Simulation summary

Va_Ta× (site 1 of 3) in monoclinic Zr3Ta5C8 (space group C2/m) (periodic cell with 48 atoms) was studied in r²SCAN, where its electronic DOS in a window of about ±0.4 eV centered on the Fermi energy equals 0.246 states/eV per atom.
S_B (9-fold site) in orthorhombic Fe3B4 (space group Immm) (1-in-20 replacement) was studied in PET-OMat-S (machine-learned potential), where its ΔE_sub equals 2.78 eV.
monoclinic V3Sn5Ge (space group C2) was studied in BLYP, where its net magnetic moment μ equals 0.17 μ_B/atom.
A (10-10) surface slab of ScPtSn (t ≈ 8 Å, outermost Pt atoms replaced with Ni) was studied in HSE06, where its electronic DOS in a window of about ±0.2 eV centered on the Fermi energy equals 0.562 states/eV per atom.
As measured, undoped AgInO2 (3-layer polytype, R-3m) has a band gap of 2.05 eV (powder, diffuse reflectance). Within r²SCAN, Ca_In in 3R-AgInO2 (1-in-7 replacement) is found to have a theoretical largest gap near EF of 1.053 eV and a theoretical HOMO-LUMO energy gap ΔEHL of 0.000 eV.
Within r²SCAN, La2Pt4Ga3Al (space group P-4m2) is found to have an electronic DOS in a window of about ±0.4 eV centered on the Fermi energy of 0.646 states/eV per atom.
the (100) orthorhombic Cu2NiO3 surface (space group Pmmn) (slab thickness = 3.9 Å) was studied in r²SCAN (remark: not the ground state), where its ionization potential (IP) equals 4.80 eV.
Va_S× (next to 2 Sn and 1 Ti) in monoclinic TiSn2PtS8 (space group P2/m) (periodic cell with 24 atoms) was studied in LDA, where its electronic DOS in a window of about ±0.4 eV centered on the Fermi energy equals 0.162 states/eV per atom.
Within PBEsol, inverse Heusler Mn2CoGe (space group F-43m) (remark: doubtful) is found to have a highest spin magnetic moment among all atomic sites of 2.639 μ_B.
cubic Ba2NiSbO6 (space group Fm-3m) was studied in r²SCAN, where its formation energy equals -2.13 eV/atom.
the (001) orthorhombic YAgSe2 surface (space group P212121) (slab thickness = 13.6 Å) was studied in HSE03, where its electron affinity (EA) equals 4.34 eV.
tetragonal BaV2P2 (space group I4/mmm) was studied in r²SCAN+rVV10, where its electronic DOS in a window of about ±0.4 eV centered on the Fermi energy equals 0.629 states/eV per atom.
tetragonal MgIrZn (space group I4mm) was studied in r²SCAN+SOC, where its theoretical VBM–CBM gap equals 0.00 eV.
Within HSE06, the (110) tetragonal TiTa2Ru4Al surface (space group P4/mmm) (slab thickness = 10.9 Å) (remark: doubtful: it includes the strain energy of another functional's geometry) is found to have an E_surf of 2.48 J/m².
Within r²SCAN, a (100) film of BaAg3In (about 8 Å thick) is found to have an E_vac − EF of 3.57 eV.
Within vdW-DF3-opt2, the (100) tetragonal ordered CdSe0.5Te0.5 surface (space group P4/nmm) (slab thickness = 8.3 Å) is found to have an electron affinity (EA) of 4.19 eV.
the (100) tetragonal Nb6MoCr surface (space group I4/mmm) (slab thickness = 4.5 Å) was studied in HSE06 (remark: doubtful: the cells may be in different spin or electronic states, so their differences needn't come from the stated change), where its electronic DOS in a window of about ±0.2 eV centered on the Fermi energy equals 1.024 states/eV per atom.
MoGe5N8 (space group Pm) (middle pair) was studied in PBEsol, where its net spin magnetisation per cell equals 2.075 μ_B, its highest spin magnetic moment among all atomic sites equals 1.162 μ_B and its defect pairing energy (negative when pairing is favourable) equals -0.485 eV.
orthorhombic Hg3STe2 (space group Imm2) was studied in PBEsol, where its minimum optical phonon frequency ω_min at the Γ point (imaginary modes negative) equals 20.04 cm-1.
Ru_Co (next to 4 Co, 2 Ir and 6 Ni) in orthorhombic IrCo6Ni5 (space group Cmmm) (1-in-18 replacement) was studied in PBEsol, where its electronic DOS in a window of about ±0.4 eV centered on the Fermi energy equals 1.271 states/eV per atom, its degree of spin polarisation around EF equals -43.76 %, its net spin magnetisation per cell equals 39.15 μ_B and its highest spin magnetic moment among all atomic sites equals 1.738 μ_B.
Within r²SCAN, the (10-10) hexagonal Mg3PtAl3Ge2 surface (space group P-62m) (slab thickness = 5.8 Å) is found to have a ⟨dNN⟩ of 2.607 Å, a film thickness measured between the outermost atomic centers of 4.346 Å and a min. internuclear distance of 2.527 Å.
rhombohedral Sc2S3 (space group R-3) was studied in HSE06, where its lattice parameter a equals 6.421 Å and its lattice parameter c equals 18.29 Å.
Within r²SCAN, Va_Si× (next to 4 Si, 1 Ti and 3 V) in monoclinic TiVSi4 (space group C2/m) (periodic cell with 36 atoms) is found to have an electronic DOS in a window of about ±0.4 eV centered on the Fermi energy of 0.344 states/eV per atom.
Experiment gives bulk Bi2Te2Se (kawazulite, rhombohedral tetradymite-type, R-3m) a band gap of 0.3 eV (single crystal, 295 K, infrared reflectance with Kramers-Kronig analysis). Within PBEsol, the (001) monoclinic Bi2Te2Se surface (space group P21/m) (slab thickness = 11.9 Å) (remark: doubtful: the gap is so narrow that the bands may be crossed or inverted) is found to have a theoretical VBM–CBM gap of 0.11 eV.
Within HSE06, orthorhombic Ba2MgP2 (space group Ibam) is found to have a theoretical largest gap near EF of 1.289 eV and a theoretical HOMO-LUMO energy gap ΔEHL of 1.289 eV.
the (010) monoclinic Sc2Ag2SnS6 surface (space group C2/m) (slab thickness = 5.6 Å) was studied in HSE06, where its ionization potential (IP) equals 5.54 eV.
Within r²SCAN+SOC, the (101) surface of TaRh (space group P4/mmm) (9.1 Å film) (remark: doubtful: the cells may differ in a second way, such as a distortion that only some of them made, so their differences needn't come from the stated change) is found to have an E_vac − EF of 4.68 eV.
Within r²SCAN, tetragonal La4CoTe2 (space group I4/mmm) is found to have a lattice parameter a of 4.892 Å, a lattice parameter c of 18.01 Å, a density of 6.701 g cm⁻³, a ⟨dNN⟩ of 2.896 Å and a min. internuclear distance of 2.446 Å.
Sc_Ti in cubic TiNb3 (space group Fm-3m) (1-in-8 replacement) was studied in r²SCAN, where its electronic DOS in a window of about ±0.4 eV centered on the Fermi energy equals 1.570 states/eV per atom.
Zn_Ag in tetragonal Ti2Pd3Ag (space group P4mm) (1-in-4 replacement) was studied in TM, where its electronic DOS in a window of about ±0.4 eV centered on the Fermi energy equals 0.543 states/eV per atom.
Va_Ti× in orthorhombic Ti2NbAl9 (space group Immm) (periodic cell with 36 atoms) was studied in r²SCAN, where its mean outward NN displacement Δr around the defect equals -0.018 Å and its maximum displacement of a host atom from its unrelaxed position equals 0.130 Å.
Within r²SCAN, the (110) surface of TaV2W3 (space group P4/mmm) (8.8 Å film) is found to have a theoretical VBM–CBM gap of 0.00 eV.